DFT (r2SCAN) gives YCd₂AsO₆ [R3] a theoretical Eg^dir of 2.505 eV.
hybrid DFT (HSE06) gives Mg₂Zn₂S₃Te [P3m1] a theoretical Eg^dir of 1.125 eV.
r²SCANh gives Cd₄SeTe₃ [Pm] a theoretical Eg^dir of 1.443 eV.
hybrid DFT (HSE06) gives AlB₂N₃ [I4̄m2] (+1% isotropic strain within the (001) plane) a theoretical Eg^dir of 4.927 eV.
N12-SX predicts that Hg4MgSe2Te3 [Imm2] has a theoretical Eg^dir of 0.213 eV.
hybrid DFT (HSE06) predicts that CaGeF₆ [Fm3̄m] (at the lattice parameters of CaTiF₆) has a theoretical Eg^dir of 8.462 eV.
TPSSh predicts that Cs₃K₂AgSb₂ [R3̄m] (-3% isotropic strain within the (0001) plane) has a theoretical Eg^dir of 2.064 eV, a strain energy per atom of 9.524 meV/atom and an average in-plane stress (σxx + σyy)/2 (tensile > 0) of -1.218 GPa.
DFT (r2SCAN) predicts that LiPbCl₃ [Pm] has a theoretical Eg^dir of 4.295 eV.
TASK predicts that NaAgCdGeSe₄ [I4̄] has a theoretical Eg^dir of 2.094 eV.
DFT (PBEsol) gives Y₆MoO₁₂ [R3̄] (+3% [112̄0] uniaxial strain, lateral dimensions fixed) a theoretical Eg^dir of 2.419 eV.
GW (G0W0@r²SCAN) gives hexagonal germanium oxide (shear strain of +2.25% between the [11̄00] and [112̄0] directions) a theoretical Eg^dir of 6.544 eV. In the lab, unstrained GeO2 (hexagonal, quartz type, P3121) shows a band gap of 6.6 eV.
WC gives caesium lithium sulphate [F4̄3m] a theoretical Eg^dir of 5.527 eV.
DD-RSH-CAM+SOC gives Cd₃Hg₂S₄Se [R3m] a theoretical Eg^dir of 1.153 eV.
optB88-vdW gives WMoS4 [P-6m2] (+4.5% biaxial strain in the (0001) plane, other dimensions held) (remark: doubtful: the gap is so narrow that the bands may be crossed or inverted) a theoretical Eg^dir of 1.082 eV. When unstrained WMoS4 (alloy, P63/mmc) is measured, the smallest direct gap is 1.85 eV (photoluminescence).
DD-RSH-CAM gives MgZnS₂ [P3m1] (+2.4% isotropic strain within the (0001) plane) a theoretical Eg^dir of 4.122 eV.
hybrid DFT (HSE06) predicts that K₂CdSnS₄ [C2] (+1.6% [010] uniaxial strain, lateral dimensions fixed) has a theoretical Eg^dir of 2.959 eV.